crystal  symmetry  theory  result  observed
PbCa2SiN4  I-42m, #121  HSE06  theoretical Eg 0.76 eV  -
HgBa  Pm-3m, #221  r2SCAN, harmonic  softest optical mode frequency at the Γ point (r2SCAN, negative for an unstable mode) 70 cm-1; highest Γ-point phonon frequency without LO-TO splitting (r2SCAN) 70 cm-1; r2SCAN frequency of the softest cell-doubling mode (imaginary shown as negative) 28 cm-1; frequency of the most unstable phonon mode from r2SCAN (negative, or 0 if all modes are stable) 0 cm-1; maximum phonon frequency (r2SCAN) 84 cm-1; ⟨ωph⟩ (r2SCAN) 54 cm-1  -
OsMnZr  Imma, #74  r2SCAN  volume 16.3 Å3/atom  -
Sn11InMn12Tm2  P-6m2, #187  r2SCAN  volume 19.5 Å3/atom  -
strontium hexaferrite (Fe12SrO19)  -  r2SCANh  volume 10.7 Å3/atom  volume 10.39 Å³/atom (diffraction)
Hg3MgS4  P-43m, #215  HSE06  theoretical smallest direct band-gap energy Eg,dir 1.37 eV; theoretical E_gap with SO coupling 1.36 eV  -
AlTi2 (10-13)  P63/mmc, #194  r2SCAN  E_surf 2.20 J m⁻²  -
CoWB  Pnma, #62  the RPA on the volume (on r2SCAN's orbitals)  RPA equilibrium volume 10.19 Å3/atom  volume 10.20 Å³/atom (diffraction)
PdZnTeO6  P-31c, #163  r2SCAN+rVV10  volume 11.0 Å3/atom  -
CsTaP2O8 (0001)  P-3, #147  r2SCAN+rVV10  E_surf 0.35 J m⁻²  -
Co2Al3  I4/mmm  r2SCAN  calculated density 5.42 g/cm3; energy relative to the most stable decomposition products 19 meV per atom; E_coh 4.50 eV/atom; DOS(EF) 0.24 per eV per atom  -
Ca3Ga5  Cmcm  r2SCAN  volume 22.1 Å3/atom  -
YGe3  Cmcm, #63  PBEsol  B0 83 GPa  -
Sr3BiN  Pm-3m  r2SCAN  formation energy from the elements -1.07 eV/atom  -
monoclinic Al2SrO4 (011)  -  r2SCAN  E_surf 1.48 J m⁻²  -
Al2La3O7  I4/mmm, #139  r2SCAN  calculated density 6.73 g/cm3; energy relative to the most stable decomposition products 63 meV per atom; E_coh 6.72 eV/atom; DOS(EF) 0.19 per eV per atom  -